DFT results

ordered Ba0.5Ca0.5F2 in No. 166 | r2SCAN | calculated least direct gap: 7.37 eV
Cd3TeO6 in R-3 | HSE06 | calculated least direct gap: 2.48 eV
wurtzite GaP in P63mc | HSE06 | calculated least direct gap: 2.20 eV [measured: GaP (P63mc): band gap = 2.19 eV (nanostructure, film, 10 K, photoluminescence excitation)]
Ba3WO6 in Fm-3m | HSE06 | calculated least direct gap: 4.13 eV